Simulation summary

Formula & Space group & System & Theory & Remark & Result & experimental value \\
\hline
monoclinic AlGaIn₂N₄ & Cm & (001) in-plane biaxial strain of -1% & HSE06@PBE & - & theoretical E_gap 1.7 eV & - \\
monoclinic PbHg₃Te₄ & Cm & - & r2SCAN & doubtful: it includes the strain energy of another functional's geometry & E_f -0.2 eV atom⁻¹ & - \\
altaite (PbTe) & - & uniaxial strain ε = +1% along [001] & GW (G₀W₀@PBE) & - & theoretical E_gap 1.2 eV & unstrained PbTe (cubic, Fm-3m): band gap = 0.31 eV (298 K) \\
rhombohedral GeSi₂C₂ & R3m & +1.6% equibiaxial strain in (0001), other strain components zero & PBEsol & - & mean nearest-neighbour distance 1.975 Å; d_min(Si–first shell) 1.888 Å; maximum distance from Si to its first-shell neighbors 2.375 Å & - \\
hexagonal GaZn₅ & P6̄m2 & under uniaxial strain of -4.5% in the [11̄00] direction, other dimensions fixed & PET-MAD-S 1.6 (machine-learned potential) & - & strain energy per atom 12.60 meV per atom; stress along the uniaxial loading direction (positive for tension) -6.472 GPa & - \\
orthorhombic Sn₂FeMn₅ & Amm2 & external pressure of 5 GPa & AM05 & - & theoretical E_gap 0.0 eV & - \\
hexagonal TaCo₆GeSi & P6̄ & - & MACE-MPA-0 (machine-learned potential) & - & average volume per atom 12 Å3/atom & - \\
GeSi3O8 & P321 & - & HSE06@PBE & - & theoretical E_gap 6.6 eV & - \\
HfTa2ZrSi4 & Pmm2 & +2% biaxial strain in the (001) plane & r2SCAN & - & lattice constant a 3.102 Å; lattice parameter b 8.677 Å; lattice parameter c 5.097 Å; volumetric mass density 9.005 g/cm^3; mean nearest-neighbour distance 2.744 Å; d_min(Hf–first shell) 2.841 Å & - \\
hexagonal Ni₁₂Lu₂P₇ & P6̄ & (0001) in-plane biaxial strain of +3% & PBEsol & - & εzz (z normal to the (0001) plane) -3.237 % & - \\
tetragonal Ni₃Pt₂Co₃ & P4̄m2 & +1.6% equibiaxial strain in (001), other strain components zero & LDA & - & mean nearest-neighbour distance 2.537 Å; d_min(Co–first shell) 2.532 Å; maximum distance from Co to its first-shell neighbors 2.565 Å & - \\
tetragonal perovskite RuSrO₃ & I4/mcm & uniaxial strain ε = +2% along [110] & PET-OMat-S (machine-learned potential) & - & strain energy per atom 3.084 meV per atom; stress along the uniaxial loading direction (positive for tension) 3.787 GPa & - \\
orthorhombic Sr₃P₄ & Fdd2 & - & r2SCAN & - & average volume per atom 26 Å3/atom & volume = 25.90 Å³/atom (diffraction) \\
tetragonal Mn₃Se₂ & P4mm & - & r2SCAN & - & electronic density of states near the Fermi level (within about 0.2 eV) 0.429 states/eV per atom; spin polarisation of the electronic states near the Fermi level -94.24 %; maximum local spin moment 4.214 Bohr magnetons & - \\
orthorhombic Al₄CuRu & Cmmm & - & r2SCAN & - & lattice constant a 4.404 Å; lattice parameter b 8.468 Å; lattice parameter c 4.463 Å; volumetric mass density 5.439 g/cm^3; mean nearest-neighbour distance 2.573 Å; d_min(Al–first shell) 2.557 Å & - \\
L12 Fe₃Pt & - & - & r2SCAN & doubtful & Fermi velocity averaged over the Fermi surface 3.084 10⁵ m/s & - \\
Zr3NbMo2N6 & Cm & - & r2SCAN+rVV10 & doubtful: it includes the strain energy of another functional's geometry & E_f -1.3 eV atom⁻¹ & - \\
cubic BiAs & F4̄3m & - & PET-MAD-S 1.6 (machine-learned potential) & - & average volume per atom 37 Å3/atom & - \\
monoclinic GaEuO₃ & C2/m & - & r2SCAN & - & maximum local spin moment 5.954 Bohr magnetons & - \\
hexagonal MoSeTe & P6₃mc & (0001) in-plane biaxial strain of -0.5% & PBE+D2 & - & strain energy per atom 0.686 meV per atom; average in-plane stress (σxx + σyy)/2 (tensile > 0) -0.971 GPa & - \\
BaCaMg4As4 & P2/m & - & HSE06@PBE & - & theoretical direct band gap 1.819 eV & - \\
rhombohedral VPbN₂ & R3̄m & - & WC & doubtful & electronic density of states near the Fermi level (within about 0.2 eV) 0.329 states/eV per atom & - \\
Hf2VCN2 & I4mm & - & MACE-MPA-0 (machine-learned potential) & not the ground state & average volume per atom 11 Å3/atom & - \\
cubic CdNa₆Cl₈ & Fm3̄m & - & PET-OMAD-S (machine-learned potential) & - & E_f -1.7 eV atom⁻¹ & - \\